* face-centered cubic Pt: revTPSS cell parameter a 3.915 Å; vs experiment: a = 3.923 Å (fcc, 298 K, X-ray diffraction)
* zinc blende InP: vdW-DF2 cell parameter a 6.108 Å; vs experiment: a = 5.87 Å (cubic, single crystal)
* tetragonal TlSe (I4/mcm): r2SCAN cell parameter a 8.146 Å, length of lattice vector c 7.082 Å; vs experiment: a = 8.02, c = 7 Å (TlSe type, normal conditions)
* phenacite-type WLi2O4: BEEF-vdW cell parameter a 14.594 Å, length of lattice vector c 9.743 Å; vs experiment: a = 14.361 Å (trigonal, 300 K, powder XRD)
* pyrite-type RhSe2: r²SCAN+rVV10 cell parameter a 6.025 Å; vs experiment: a = 6.002 Å (pyrite, 66.7 at.% Se, X-ray powder diffraction)
* ThMn12-type Be12Ti: r²SCAN0 cell parameter a 7.317 Å, length of lattice vector c 4.123 Å; vs experiment: a = 7.36, c = 4.195 Å (ThMn12 type)
* Al2FeO4 spinel: PBE0 cell parameter a 8.138 Å; vs experiment: a = 8.12 Å (H1_1 (spinel type), diffraction)
* V2C (Pbcn, #60): PBE+D3 cell parameter a 4.494 Å, b 5.679 Å, length of lattice vector c 4.974 Å; vs experiment: a = 4.567, b = 5.744, c = 5.026 Å (diffraction, on the paper's own axes)
* LaIn3 (Pm-3m): HSE06+D3 cell parameter a 4.666 Å; vs experiment: a = 4.732 Å
* HgBa2S5 (Pnma, #62): BEEF-vdW cell parameter a 12.328 Å, b 8.857 Å, length of lattice vector c 8.547 Å; vs experiment: a = 12.19, b = 8.677, c = 8.371 Å (293 K, diffraction, on the paper's own axes)
* KZn4B3O9 (P2/c, #13): vdW-DF-cx cell parameter a 6.861 Å, b 5.011 Å, length of lattice vector c 12.484 Å, ∠(a, c) 92.10 degrees
* Sn2K2S5 (C2/c, #15): PBE0 cell parameter a 11.172 Å, b 7.948 Å, length of lattice vector c 11.598 Å, ∠(a, c) 108.37 degrees
* Sn2Rh (I4/mcm, #140): rVV10 cell parameter a 6.561 Å, length of lattice vector c 5.827 Å; vs experiment: a = 6.41, c = 5.65 Å (CuAl2 type (C16))
* MnBaF4 (Cmc2_1, #36): PBE+U cell parameter a 4.274 Å, b 15.543 Å, length of lattice vector c 6.069 Å; vs experiment: a = 4.22 Å (on the paper's own axes)
* cubic MoNa2O4: BEEF-vdW cell parameter a 9.249 Å; vs experiment: a = 9.109 Å (298 K, time-of-flight neutron powder diffraction)
* HfMo2 (Fd-3m): HSE06 cell parameter a 7.506 Å; vs experiment: a = 7.555 Å (η, MgCu2 type)
* natrotantite (Ta4Na2O11): HSE06+D3 cell parameter a 6.157 Å, length of lattice vector c 36.406 Å; vs experiment: a = 6.198 Å (natrotantite)
* Heusler SnMnCo2: PBE+D3 cell parameter a 5.926 Å; vs experiment: a = 6 Å (L21, 298 K)
* 3R-InAgO2: rev-vdW-DF2 cell parameter a 3.305 Å, length of lattice vector c 18.993 Å; vs experiment: a = 3.277, c = 18.878 Å (diffraction)
* Tl2Te3 (Cc, #9): HSE06 cell parameter a 12.097 Å, b 6.828 Å, length of lattice vector c 10.513 Å, ∠(a, c) 121.55 degrees
* LiNO3 (R-3c, #167): HSEsol cell parameter a 4.644 Å, length of lattice vector c 14.902 Å; vs experiment: a = 4.692, c = 15.206 Å (calcite type (NaNO3 structure), hexagonal cell, 293 K)
* Ba4Ga4SnSe12 (P-421c): LDA cell parameter a 13.445 Å, length of lattice vector c 6.333 Å; vs experiment: a = 13.607, c = 6.51 Å (tetragonal)
* ScTbO3 (Pnma, #62): vdW-DF3-opt2 cell parameter a 5.730 Å, b 7.892 Å, length of lattice vector c 5.428 Å; vs experiment: a = 5.73, b = 7.916, c = 5.464 Å (orthorhombic perovskite, Pnma setting, powder X-ray diffraction, on the paper's own axes)
* RbH3Se2O6 (P2_12_12_1, #19): optB86b-vdW cell parameter a 5.915 Å, b 6.178 Å, length of lattice vector c 17.782 Å; vs experiment: a = 5.919, b = 6.252, c = 17.951 Å (diffraction, on the paper's own axes)
* tolbachite (CuCl2) (C2/m, #12): r²SCAN+rVV10 cell parameter a 6.756 Å, b 3.289 Å, length of lattice vector c 6.544 Å, ∠(a, c) 118.97 degrees; vs experiment: a = 6.799, b = 3.294, c = 6.772 Å (monoclinic layered, 2.55 K, neutron powder diffraction, on the paper's own axes)
* shandite Sn2Co3S2: optB86b-vdW cell parameter a 5.345 Å, length of lattice vector c 13.068 Å; vs experiment: a = 5.369 Å (rhombohedral, 300 K)
* CsMnBr3 (P63/mmc): r²SCAN+D3 cell parameter a 7.599 Å, length of lattice vector c 6.415 Å; vs experiment: a = 7.618, c = 6.519 Å (diffraction)
* pyrite-type OsTe2: BLYP cell parameter a 6.614 Å; vs experiment: a = 6.38 Å (C2 (pyrite type), diffraction)
* rock salt TaN: B3LYP cell parameter a 4.428 Å; vs experiment: a = 4.33 Å (powder)
* Cd12Ge17B8O58 (P-4, #81): r2SCAN cell parameter a 14.982 Å, length of lattice vector c 4.715 Å; vs experiment: a = 14.928, c = 4.697 Å (293 K, diffraction)
* InSmBa2Se5 (Cmc2_1, #36): revPBE+D3 cell parameter a 4.279 Å, b 18.667 Å, length of lattice vector c 13.212 Å; vs experiment: a = 4.287, b = 18.805, c = 13.25 Å (153 K, diffraction, on the paper's own axes)
* NbN (Fm-3m): HSE06 cell parameter a 4.379 Å; vs experiment: a = 4.379 Å (diffraction)